Simulation summary

Task: estimate the GGA-PBEsol result for a substitutional aluminum impurity at the iron site (3-fold site) in ScBiFe₂O₆ [R3, No. 146] (sublattice concentration 1/8).
Answer: total magnetic moment per cell 5 μB and max. atomic spin moment ms 3.762 μB

Task: estimate the r²SCAN+rVV10 result for a (100) surface slab of germanium(II) telluride (GeTe) (t ≈ 12 Å, outermost Ge atoms replaced with Sn) (remark: doubtful).
Answer: work function φ 3.6 eV

Task: estimate the PET-OMat-S (machine-learned potential) result for Cs₂LiSbI₄Br₂ [Pm, No. 6].
Answer: formation energy per atom -1.2 eV per atom

Q: What does PBE+D3(BJ) give for a neutral vacant lead site in MgPbO₂ [P4mm, No. 99] (32-atom supercell, referenced to the pure elements)?
A: The E_form is 2.7 eV.

Task: estimate the GGA-PBEsol result for zinc-blende cadmium(II) selenide.
Answer: computed band gap Eg 0.5 eV
As measured, CdSe (F-43m) has a band gap of 1.7 eV (sphalerite, 300 K, direct).

Q: What does SCAN give for a neutral Cu interstitial in gamma-In2Se3 [P61] (30-atom cell, Se-rich) (remark: doubtful: it includes the strain energy of another functional's geometry)?
A: The E_form is 0.8 eV.

Q: What does GGA-PBE give for neutral antisite aluminum on the tantalum sublattice in HfTaAlC [P3̄m1, No. 164] (32 atoms per supercell)?
A: The density of states within about 0.4 eV of the Fermi energy is 0.339 states/eV per atom.

Task: estimate the GGA-PBE result for a (112̄0)-oriented HfMg surface [P6̄m2, No. 187] (4.6 Å thin film).
Answer: γ_surf 1.3 J/m2

Task: estimate the revPBE result for a (010)-oriented ordered Zr₀.₅Ti₀.₅O₂ surface [P2₁2₁2, No. 18] (10.3 Å thin film).
Answer: VBM depth below vacuum 6.6 eV

Task: estimate the GGA-PBE result for a neutral vacant arsenic site in cadmium metaarsenate (CdAs₂O₆) [P3̄1m, No. 162] (27 atoms per supercell).
Answer: total magnetic moment per cell 5 μB and max. atomic spin moment ms 0.695 μB

Q: What does GGA-PBEsol give for ordered In₀.₅Ga₀.₅P [Pmn2₁, No. 31]?
A: The a is 3.982 Å, the cell length b is 6.941 Å, the c-axis lattice parameter is 6.540 Å, the density is 4.528 g/cm3, the avg. NN distance rNN is 2.397 Å and the smallest interatomic separation is 2.345 Å.

Q: What does PW91 give for B2 HfCo [Pm-3m] (remark: doubtful)?
A: The total magnetic moment per atom is 0.4 μ_B/atom.

Task: estimate the WC result for rock-salt zirconium(IV) carbide [Fm3̄m, No. 225].
Answer: density of states within about 0.4 eV of the Fermi energy 0.165 states/eV per atom

Task: estimate the GGA-PBE result for a (001)-oriented W₅Mo₂ surface [C2/m, No. 12] (10.5 Å thin film).
Answer: γ_surf 3.4 J/m2

Task: estimate the r²SCAN+rVV10 result for cubic strontium disilicide.
Answer: formation energy per atom -0.4 eV per atom
As measured, SrSi2 (I41/amd) has a formation enthalpy of -120.9 kJ/mol (298 K, Knudsen effusion mass spectrometry and weight loss).

Q: What does LDA give for α-thorium disilicide?
A: The computed band gap Eg is 0.0 eV.
As measured, ThSi2 (I41/amd) has a band gap of 0 eV (a metal, no gap).

Q: What does r²SCAN+D3(BJ) give for Hf2TiS3Se3 [Cm]?
A: The formation energy per atom is -1.6 eV per atom.

Task: estimate the LDA result for a (010) surface slab of zirconium oxide (ZrO₂) (t ≈ 8 Å, outermost Zr atoms replaced with Ti).
Answer: VBM depth below vacuum 5.1 eV

Task: estimate the GGA-PBEsol result for a (001)-oriented lacunar spinel GaTa₄Se₈ surface (10.3 Å thin film).
Answer: computed band gap Eg 0.0 eV
When bulk GaTa4Se8 (cubic lacunar spinel, F-43m) is measured, the band gap is 0.12 eV (300 K, optical conductivity).

Q: What does GGA-PBEsol give for the (001) surface of CsSbO2 [C2/c] (4.7 Å film)?
A: The computed smallest direct gap is 2.592 eV.

Q: What does rSCAN give for Zn₂Al₅ [C2/m, No. 12]?
A: The density of states within about 0.2 eV of the Fermi energy is 0.353 states/eV per atom.

Task: estimate the PET-OMat-S (machine-learned potential) result for Ag₄Li₃Zn [Im3̄m, No. 229].
Answer: Voigt–Reuss–Hill shear modulus 15.62 GPa, Young's modulus (Voigt–Reuss–Hill average) 42.78 GPa, highest Gamma-point phonon wavenumber of the calculated cell 343.5 cm^-1, formation energy referenced to the Pm3̄m phases of AgZn and AgLi -36.72 meV per atom and isotropic Poisson ratio (VRH) 0.370

Task: estimate the GGA-PBE result for a (001) surface slab of Au₄Ag (~7 Å slab cut parallel to {110} of the cubic parent structure, with Li occupying the outermost Au sites).
Answer: density of states within about 0.2 eV of the Fermi energy 0.277 states/eV per atom

Q: What does GGA-PBEsol give for the neutral chlorine self-interstitial in ordered CsCl₀.₅Br₀.₅ [P4/mmm, No. 123] (biaxial ε∥ = +1.2% on (001), 32 atoms/cell)?
A: The max. displacement of host atoms is 0.708 Å.

Task: estimate the optB88-vdW result for a (010)-oriented Ga₂AlNAs₂ surface [Imm2, No. 44] (7.7 Å thin film) (remark: doubtful: it includes the strain energy of another functional's geometry).
Answer: γ_surf 0.7 J/m2

Q: What does PBE+D3 give for Mg₅Al₃ [Amm2, No. 38]?
A: The density of states within about 0.4 eV of the Fermi energy is 0.431 states/eV per atom.

Q: What does r²SCAN+D3(BJ) give for a (010)-oriented alpha-elemental gallium surface (3.9 Å thin film)?
A: The work function φ is 4.2 eV.
Measurements on Ga (Cmce) find a work function of 4.12 eV (photoelectric).

Task: estimate the BLYP result for a (100)-oriented VCoSi surface [Pnma, No. 62] (11.8 Å thin film).
Answer: computed band gap Eg 0.0 eV

Q: What does LDA give for a (101̄0)-oriented NiAs-type molybdenum mononitride surface [P6₃/mmc, No. 194] (7.5 Å thin film)?
A: The avg. NN distance rNN is 2.097 Å, the film thickness t from the outermost nuclear positions is 6.262 Å and the smallest interatomic separation is 2.079 Å.

Q: What does HSE give for 3C-SiC [F-43m]?
A: The computed widest gap in the density of states around EF is 2.278 eV and the computed occupied-unoccupied gap is 2.278 eV.
As measured, it has a band gap of 2.2 eV (3C, bulk).

Q: What does PBEsol+D3(BJ) give for ordered Zn₀.₇₅Cd₀.₂₅S [P4̄3m, No. 215]?
A: The Voigt–Reuss–Hill shear modulus is 26.43 GPa, the Young's modulus (Voigt–Reuss–Hill average) is 71.43 GPa, the formation energy referenced to the F4̄3m phases of ZnS and CdS is 13.97 meV per atom, the isotropic Poisson ratio (VRH) is 0.351, the vL (polycrystal) is 5.078 km/s and the isotropic aggregate VS is 2.430 km/s.

Task: estimate the SevenNet-l3i5+D3(BJ) (machine-learned potential) result for antifluorite dipotassium selenide.
Answer: atomic volume 37 Å³/atom
Experiment gives K2Se (Fm-3m) a volume of 37.69 Å³/atom (diffraction).